K5(CN2)2Br (space group I4/mmm) by r²SCAN+rVV10 → net magnetic moment μ 0.00 μB/atom
Y3C4I2 (space group P2/c) by rev-vdW-DF2 → net magnetic moment μ 0.00 μB/atom
Ta2Co3Rh3 (space group Im-3m, No. 229) by r²SCAN → net magnetic moment μ 0.41 μB/atom
V8O6(OH)10S (space group P-1, No. 2) by r²SCAN (remark: the magnetic order is undecided) → net magnetic moment μ 0.46 μB/atom
ordered GaAl2O5 (space group Pnnm, No. 58) by r²SCAN+rVV10 → net magnetic moment μ 0.00 μB/atom
GdLu3O6 (space group Ia-3) by r²SCAN (remark: the magnetic order is undecided) → net magnetic moment μ 0.70 μB/atom
ordered Zr2Ge0.5Si0.5 (space group P4/mcc, No. 124) by r²SCAN → net magnetic moment μ 0.00 μB/atom
BaSc3HfGeN3 (space group Cmcm, No. 63) by r²SCAN → net magnetic moment μ 0.00 μB/atom
Ta3Ru8Al3Sn2 (space group Pm-3m, No. 221) by r²SCAN+rVV10 → net magnetic moment μ 0.00 μB/atom
Li3MoO4 (space group I-42m, No. 121) by r²SCAN+U → net magnetic moment μ 0.00 μB/atom
Hf2Ni3 (space group Cmcm, No. 63) by r²SCAN (remark: the magnetic order is undecided) → net magnetic moment μ 0.00 μB/atom
LaFe7O12 (space group Im-3, No. 204) by r²SCAN+U → net magnetic moment μ 0.00 μB/atom
AcTe3 (space group P21/m, No. 11) by r²SCAN+rVV10 → net magnetic moment μ 0.00 μB/atom
Au7Al4S10 (space group Ibam, No. 72) by r²SCAN → net magnetic moment μ 0.00 μB/atom
Mg2GeTe4 (space group Fd-3m, No. 227) by r²SCAN+rVV10 → net magnetic moment μ 0.00 μB/atom
monoclinic copper germanium sulfide by HSE → net magnetic moment μ 0.00 μB/atom
CuZn6Be6SnS14 (space group P1) by r²SCANh → net magnetic moment μ 0.00 μB/atom
NdWN3 (space group Pca21, No. 29) by r²SCAN (remark: 4f moments left out) → net magnetic moment μ 0.00 μB/atom
NbCo4In (space group F-43m, No. 216) by r²SCAN → net magnetic moment μ 1.01 μB/atom
AgVP2Se6 (space group P1, No. 1) by r²SCAN+rVV10 → net magnetic moment μ 0.20 μB/atom [expt.: AgVP2Se6 (C2): saturation moment per atom 0.15 μB (isothermal magnetization)]
Cu3FeS4 (space group I-42m, No. 121) by r²SCAN → net magnetic moment μ 0.38 μB/atom
Ta5WCrC5 (space group Cm, No. 8) by r²SCAN → net magnetic moment μ 0.00 μB/atom
AlV2F12 (space group P21, No. 4) by r²SCAN+U+rVV10 (remark: the magnetic order is undecided) → net magnetic moment μ 0.07 μB/atom
SrBi3Te4 (space group Pm-3m, No. 221) by r²SCAN+rVV10 → net magnetic moment μ 0.00 μB/atom